Simulation summary

At the r2SCAN level, SrCoNi4 intermetallic [P-6m2] shows a volume of 14 Å³ per atom.
According to PET-OMat-S (machine-learned potential), Y3Te2Se2 [C2/m] has a volume of 30 Å³ per atom.
According to r2SCAN, ordered Si0.5Ge0.5O2 [I-4] has a volume of 15 Å³ per atom.
According to r2SCAN, SnAl2SrBa2S9 [P-3m1] has a volume of 23 Å³ per atom.
According to r2SCAN, CrCo2Ge [P4/mmm] (at 2 GPa) has a volume of 12 Å³ per atom.
At the OFR2 level, bcc Sn [Im-3m] shows a volume of 26 Å³ per atom. Experiment gives Sn (I41/amd) a volume of 27.06 Å³/atom (298 K, diffraction).
At the r2SCAN level, GaB4As3PSb [P1] (P = 3 GPa) shows a volume of 15 Å³ per atom.
According to SOGGA, Ti4IrNi3 intermetallic [R-3m] (-1.6% biaxial strain parallel to (0001)) has a volume of 13 Å³ per atom.
According to PBEsol, Pb3CdSe2Te2 [R-3m] (+1.5% biaxial strain in the (11-20) plane) has a volume of 30 Å³ per atom.
According to sX-LDA, B2 CuPd has a volume of 13 Å³ per atom. Measurements on CuPd (Pm-3m) find a volume of 13.34 Å³/atom (diffraction).
According to PET-OMat-S (machine-learned potential), CaPb3 intermetallic [Pm-3m] (-2% biaxial strain parallel to (001)) has a volume of 30 Å³ per atom. As measured, unstrained CaPb3 (Pm-3m) has a volume of 29.25 Å³/atom (diffraction).
At the r2SCAN level, PbSi6CGe6 [Cm] (+0.5% biaxial strain parallel to (001)) shows a volume of 21 Å³ per atom.